Calculated properties

compound  symmetry  system  measured  functional  cell volume per atom [Å3/atom]
GaP (gallium phosphide)  P-6m2  at 1.5 GPa  GaP (F-43m) at ambient pressure: volume = 20.24 Å³/atom (diffraction)  r2SCAN+rVV10  21.7
Zr$_4$Co$_7$Ge$_6$  Im-3m  -0.5% uniaxial strain along [001]  -  r2SCAN  14.1